Computed values

Q: What does PBEsol give for TaNbMoWAs8 in Cm?
A: The calculated band gap is 0.00 eV.

Task: estimate the PBE result for the (11-20) surface of InCu2Sb in P-6m2 (10.5 Å film).
Answer: density of states within about 0.2 eV of the Fermi level 0.434 states/eV per atom

Q: What does PBE give for Sc2In2AlN5 in Imm2, No. 44?
A: The lattice constant a is 3.179 Å, the lattice constant b is 4.587 Å, the lattice constant c is 15.92 Å, the density is 5.962 g/cm³, the mean distance to the nearest neighbour is 2.201 Å and the shortest distance between two atoms is 2.089 Å.

In the lab, Cd0.25Zn0.75S (alloy, P63mc) shows a band gap of 3.2 eV (film, optical absorption).
Task: estimate the PBE0 result for CdZn3S4 in P3m1, No. 156.
Answer: calculated widest gap near the Fermi level 3.498 eV and calculated gap between filled and empty levels 3.498 eV

Q: What does PBE give for Ag2Nb2N3F3 in C2, No. 5?
A: The volume is 13.6 Å³ per atom.

Q: What does r²SCAN give for a neutral Ir vacancy in antifluorite diiridium phosphide (P-rich case, periodic cell with 24 atoms)?
A: The formation energy is 0.76 eV.

Task: estimate the r²SCAN result for a (001)-oriented HfPtSi surface in Pnma, No. 62 (t_film = 11.3 Å).
Answer: work function 4.15 eV

Task: estimate the vdW-DF-C09 result for MnCo2Ge in Fm-3m (remark: doubtful: the average over energy may be far from the value at the Fermi level itself, and can even change the other way).
Answer: spin polarisation near the Fermi level 52.18 %

Task: estimate the r²SCAN+D3(BJ) result for a neutral Se vacancy (3-fold site) in rhombohedral antimony selenide (Se-rich case, periodic cell with 35 atoms) (remark: doubtful: it includes the strain energy of another functional's geometry).
Answer: formation energy 1.62 eV

Q: What does WC give for CsBi2 in Fd-3m, No. 227 (remark: doubtful)?
A: The density of states within about 0.4 eV of the Fermi level is 0.599 states/eV per atom.

Task: estimate the PBEsol result for a neutral Ge vacancy (site 1 of 2) in PbGe3O8 in Immm, No. 71 (24-atom supercell) (remark: doubtful: the moment doesn't fit the electron count, so bands are partly filled on this k-mesh).
Answer: net spin moment of the cell 2.528 μB and largest spin moment on one atom 0.353 μB

Q: What does HSE06+D3(BJ) give for the (11-20) surface of MgZnO2 in P3m1 (6.6 Å film)?
A: The electron affinity is 3.13 eV.